As measured, undoped Cu2CdSnSe4 (stannite, I-42m) has a band gap of 0.94 eV (300 K, direct, average or recommended value). Hartree-Fock gives sulfur incorporated on the selenium sublattice in stannite-type copper cadmium tin selenide (1 in 16) (remark: doubtful) a computed widest gap near the Fermi level of 7.020 eV.
DFT (PBEsol) gives a (110) film of RhCu4Al5 (about 9 Å thick ({310} on the underlying cubic axes), with Ni for the outermost Cu) a density of states within about 0.2 eV of the Fermi level of 0.442 states/eV per atom.
Experiment gives HfB2 (P6/mmm) a work function of 3.54 eV (extrapolated to 0 K from linear high-temperature dependence). hybrid DFT (HSE06) predicts that a (10-11) slab of AlB2-type hafnium diboride (19.2 Å film) has a work function of 4.3 eV.
DFT (r2SCAN) gives Hf2Ta2C3 (R3m) an energy of formation of -0.8 eV per atom.
hybrid DFT (HSE06) gives a (110) slab of SrHN (I4mm, #107) (13.2 Å film) an electron affinity of 1.0 eV.
In the lab, undoped Mg2SiO4 (forsterite, Pnma) shows a band gap of 8.8 eV (298 K, approximate value). r²SCAN+D3(BJ) predicts that carbon incorporated on the oxygen sublattice (site 1 of 4) in Mg2SiO4 (dimagnesium silicate) (Cmc2_1, #36) (1 in 24) has a computed widest gap near the Fermi level of 3.533 eV and a computed gap between filled and empty levels of 1.690 eV.
In experiments on undoped Ag3PS4 (Pmn21), the band gap is 2.43 eV (powder, diffuse reflectance). DFT (r2SCAN) predicts that cobalt incorporated on the phosphorus sublattice in Ag3PS4 (silver orthothiophosphate) (Pmn2_1, #31) (1 in 4) has a computed widest gap near the Fermi level of 0.825 eV and a computed gap between filled and empty levels of 0.433 eV.
optB88-vdW predicts that iridium incorporated on the copper sublattice in T′-phase lanthanum copper oxide (1 in 5) has a density of states within about 0.4 eV of the Fermi level of 0.209 states/eV per atom, a spin polarisation near the Fermi level of -36.70 %, a net spin moment of the cell of 2.462 μB and a largest spin moment on one atom of 1.259 μB.
MS-PBEl predicts that a (100) slab of Hf2CoAu (P2_1/m, #11) (10.0 Å film) has a work function of 4.3 eV.
DFT (PBEsol) gives the (10-10) surface of Sc3Au2CuZn3 (P-62m) (18.2 Å film) a work function of 3.7 eV.
DFT-LDA gives a neutral B interstitial in Ta3W2Mo2P7 (P3m1) (42-atom cell) a density of states within about 0.4 eV of the Fermi level of 0.392 states/eV per atom.
hybrid DFT (HSE06) predicts that the (010) surface of ZnSiO3 (Pnc2) (3.6 Å film) has a mean distance to the nearest neighbour of 1.752 Å, a distance between the film's outermost nuclei of 2.342 Å and a shortest distance between two atoms of 1.624 Å.
hybrid DFT (HSE06) predicts that a (010) slab of InGa3N3As (Cm, #8) (3.5 Å film) has a computed band gap of 2.9 eV.
rVV10 gives Y3RhAg2Ga3 (P-62m, #189) a computed band gap of 0.0 eV.
DFT (r2SCAN) predicts that selenium incorporated on the oxygen sublattice in cubic BaFeO3 (16.7% Se) has a density of states within about 0.4 eV of the Fermi level of 0.162 states/eV per atom, a spin polarisation near the Fermi level of 49.82 %, a net spin moment of the cell of 8 μB and a largest spin moment on one atom of 3.171 μB.
PET-OMat-S (machine-learned potential) gives V12Ge3As (Fm-3) a bulk modulus of 160 GPa.
mBEEF predicts that a (100) slab of Ag2In3 (P4/mbm, #127) (11.2 Å film) (remark: doubtful) has a work function of 4.2 eV.
HISS predicts that a (11-20) slab of La3ZnIn2 (P-3m1, #164) (8.1 Å film) has a work function of 3.4 eV.
DFT (r2SCAN) predicts that a (110) thin film of MgMnRhPt (about 9 Å thick, with Li for the outermost Mg) (remark: doubtful) has a density of states within about 0.2 eV of the Fermi level of 0.583 states/eV per atom.
DFT (PBEsol) gives tin incorporated on the vanadium sublattice in VWTaC3 (P3m1, #156) (1 in 4) a density of states within about 0.4 eV of the Fermi level of 0.447 states/eV per atom.
HSE12s predicts that a (11-20) slab of Hf2WTiC4 (R3m, #160) (7.9 Å film) has a density of states within about 0.2 eV of the Fermi level of 0.215 states/eV per atom.
DFT (PBEsol) predicts that a neutral nitrogen interstitial in MgCo (Fd-3m, #227) (24-atom cell) (remark: doubtful) has a net spin moment of the cell of 13.68 μB.
r²SCAN+rVV10 gives a free-standing 2D crystal of Nb3TeCl7 (P-3m1, #164) (1 layer) a cleavage energy of 0.2 J/m².
SOGGA predicts that a (110) slab of HfRhCuZn (F-43m, #216) (8.7 Å film) has a work function of 4.4 eV.